Au₅AgPt₂ (space group I4/mmm); DFT-r2SCAN; density of states within about 0.2 eV of the Fermi level: 0.379 states/eV per atom
Ti₂ScN₃ (space group P3̄m1); DFT-HSE06; formation energy: -1.9 eV per atom
Ni₅SbTe₂ (space group I4/mmm); PBEsol+DMFT; largest lasting moment of a d shell in the paramagnet: 0.087 μB; largest instantaneous moment of a d shell: 0.985 μB; mass enhancement of the quasiparticles: 1.368
Sr2NF (space group R-3m); PET-MAD-S 1.6 (machine-learned potential); shear modulus (Hill average): 41.45 GPa; Young's modulus (Hill average): 100.2 GPa; elastic constant C11: 121.6 GPa; elastic constant C12: 32.42 GPa; elastic constant C13: 25.45 GPa; elastic constant C33: 107.4 GPa
chalcopyrite zinc tin arsenide, external pressure of 2 GPa; DFT-r2SCAN; lattice constant a: 5.805 Å; lattice constant c: 11.65 Å; density: 5.647 g/cm³; mean distance to the nearest neighbour: 2.479 Å; mean distance from the Sn site to its 4 nearest neighbours: 2.601 Å [expt.: ZnSnAs2 (I-42d) at ambient pressure: a = 5.851, c = 11.703 Å (experimental value quoted from earlier work); ZnSnAs2 (chalcopyrite, I-42d) at ambient pressure: density = 5.53 g/cm³ (pycnometric)]
Pt4CuAgGa2 (space group Cmmm); PET-OMat-S (machine-learned potential) (remark: doubtful: the cell and its end members may not have kept one structure); energy of mixing from Pt2CuGa and Pt2AgGa in the I4/mmm structure: 9.558 meV/atom
CsCl-type CoSi (space group Pm-3m), -2.25% biaxial strain in the (001) plane; DFT-HSE06; calculated band gap: 0.0 eV
InAuPd₂ (space group P4/mmm); DFT-PBEsol; lowest optical phonon at the zone centre (negative if imaginary): 101.2 cm⁻¹